Within HSE06 hybrid DFT, Mo2S3Se (space group Pmm2) is found to have a calculated min. direct gap of 1.698 eV.

Within DFT (PBEsol), GaBO2S (space group Ima2) (applied [010]–[001] shear of +1.2%) is found to have a calculated min. direct gap of 2.229 eV.

Experimentally, unstrained TlInS2 (layered, C2/c) has a smallest direct gap of 2.58 eV (10 K, absorption and reflection spectroscopy). thallium indium disulfide-III (space group P6_3/mmc) ((11-20) plane strained biaxially by -1%) was studied in optB88-vdW (remark: doubtful: the gap is so narrow that the bands may be crossed or inverted), where its calculated min. direct gap equals 1.203 eV.

ScCu2InO4 (space group C2/m) (-1.5% uniaxial strain along [001]) was studied in GLLB-SC, where its calculated min. direct gap equals 2.812 eV.

NaTaN2 (space group R-3m) was studied in GW (G0W0 from PBE), where its calculated min. direct gap equals 2.718 eV.

When unstrained WMoSe4 (alloy, P63/mmc) is measured, the smallest direct gap is 1.6 eV (80 K, reflectance). WMoSe4 (space group P-6m2) (applied [1-100]–[11-20] shear of +1.2%) was studied in GFN1-xTB (tight binding), where its calculated min. direct gap equals 1.282 eV.

CuAlAs2P2 (space group C2) ((001) plane strained biaxially by -1%) was studied in rev-vdW-DF2, where its calculated min. direct gap equals 1.262 eV.

Hf2Zr3O10 (space group R-3m) (under biaxial strain of +3% in the (0001) plane, other dimensions fixed) was studied in DFT (PBEsol), where its calculated min. direct gap equals 3.480 eV.

Within DFT-LDA, Be3Zn3S4Se2 (space group Cm) is found to have a calculated min. direct gap of 2.611 eV.

Measurements on Al0.5In0.5N (alloy, wurtzite, P63mc) find an optical gap of 2.56 eV (film, sputtered on sapphire, degenerate n-type 10^20-10^21 cm-3, Burstein-Moss shifted). InAlN2 (space group P3m1) (on the lattice of GaAlN2) was studied in GW (G0W0 from PBE), where its calculated min. direct gap equals 1.776 eV.

Within HSE06+SOC, cubic strontium fluoride (space group Fm-3m) is found to have a calculated min. direct gap of 8.870 eV.

Within HSE06@PBE, SrGa2As2 (space group P2_1/c) ((001) plane strained biaxially by -3%) (remark: doubtful: the k-points may have missed a band edge, or a crossing of bands) is found to have a calculated min. direct gap of 1.865 eV.

When InGaO3 (β-Ga2O3 type, C2/m) is measured, the band gap is 3.3 eV (approximate). InGaO3 II was studied in DFT (PBEsol), where its calculated min. direct gap equals 1.743 eV.

Experimentally, unstrained TiO2 (anatase, I41/amd) has a smallest direct gap of 3.98 eV (experiment quoted from earlier work). titanium dioxide (space group P3_121) (uniaxially strained by +1.5% along [0001], zero transverse strain) was studied in DFT-LDA, where its calculated min. direct gap equals 3.157 eV.

Measurements on HfO2 (phase not stated) find a smallest direct gap of 5.9 eV. Within GW (G0W0 from LDA), tetragonal hafnia is found to have a calculated min. direct gap of 6.650 eV.

Within HSE06 hybrid DFT, Na2Cu4S3 (space group C2/m) (under biaxial strain of +2.4% in the (010) plane, other dimensions fixed) is found to have a calculated min. direct gap of 0.710 eV.